First-principles data

Q: What does HSE06 give for Hf11Ge5O32 (P-4, #81)?
A: The computed band-gap energy (incl. SOC) is 6.06 eV, the crystal density is 9.17 g/cm³ and the energy above the convex hull of competing phases is 19 meV/atom.

Task: estimate the r2SCAN result for ScRe2 (Fd-3m).
Answer: K_0 236 GPa

Task: estimate the r2SCAN+rVV10 result for copper(II) hexafluorozirconate (I4/m, #87).
Answer: crystal density 3.61 g/cm³, energy above the convex hull of competing phases 77 meV/atom and cohesive energy (E_coh) 5.10 eV atom⁻¹

Q: What does PBE give for Ni2Al2Si (P-3m1, #164)?
A: The computed energy band gap is 0.0 eV.

Q: What does r2SCAN give for Cs2ThCl6 (P-3m1, #164)?
A: The atomic volume is 34 Å3/atom.
Experiment gives it a volume of 33.68 Å³/atom (diffraction).

Task: estimate the HSE06 result for NaNbS2 (P63/mmc).
Answer: net magnetic moment μ 0.0 μB per atom

Task: estimate the r2SCAN result for LaCu3Mn4O12 (Im-3, #204).
Answer: ΔH_f -1.9 eV atom⁻¹

Task: estimate the r2SCAN+rVV10 result for Mg2Cd2O3(OH)2 (P-3m1, #164).
Answer: K_0 97 GPa